Computed values

PET-OMat-S (machine-learned potential) run on WMo in Cmme, at 3 GPa (remark: without LO-TO splitting) finished: highest optical phonon frequency at Γ = 251 cm^-1
PBEsol+D3 run on ordered HgS0.5Se0.5 in P3m1 (remark: without LO-TO splitting) finished: highest optical phonon frequency at Γ = 290 cm^-1
PBE run on B6P in R-3m (remark: without LO-TO splitting) finished: highest optical phonon frequency at Γ = 1040 cm^-1
rigid-ion Morse (force field) run on ZrO2 (zirconium dioxide) in P4_2/nmc, biaxial ε∥ = +2.4%, (001) plane (remark: doubtful; without LO-TO splitting) finished: highest optical phonon frequency at Γ = 725 cm^-1 [measured: unstrained ZrO2 (tetragonal, P42/nmc): highest zone-centre phonon = 648 cm⁻¹ (powder, Raman spectroscopy)]
GFN1-xTB (tight binding) run on InB3P4 in P-43m (remark: without LO-TO splitting) finished: highest optical phonon frequency at Γ = 614 cm^-1
EAM (force field) run on Fe2Ni in Cmme (remark: without LO-TO splitting) finished: highest optical phonon frequency at Γ = 372 cm^-1
GFN1-xTB (tight binding) run on CuPt-ordered Ga0.5Al0.5As in R3m (remark: without LO-TO splitting) finished: highest optical phonon frequency at Γ = 322 cm^-1
LDA run on ordered Al0.5Ga0.5P in P-4m2 (remark: without LO-TO splitting) finished: highest optical phonon frequency at Γ = 447 cm^-1
PBE run on PbCl2-type strontium fluoride, +3.6% [001]/[010] shear strain (remark: without LO-TO splitting) finished: highest optical phonon frequency at Γ = 355 cm^-1 [measured: unstrained SrF2 (fluorite, Fm-3m): highest zone-centre phonon = 383 cm⁻¹ (300 K)]
PBEsol run on Tl3SbS3 in R3m, uniaxially strained by +2.25% along [11-20] (remark: without LO-TO splitting) finished: highest optical phonon frequency at Γ = 304 cm^-1 [measured: unstrained Tl3SbS3 (R3m): highest zone-centre phonon = 326 cm⁻¹ (powder, 77 K, infrared absorption)]
PBEsol run on GaIn2AsSb2 in Imm2 (remark: without LO-TO splitting) finished: highest optical phonon frequency at Γ = 221 cm^-1
PBEsol run on Si (silicon), ultrathin sheet (remark: without LO-TO splitting) finished: highest optical phonon frequency at Γ = 592 cm^-1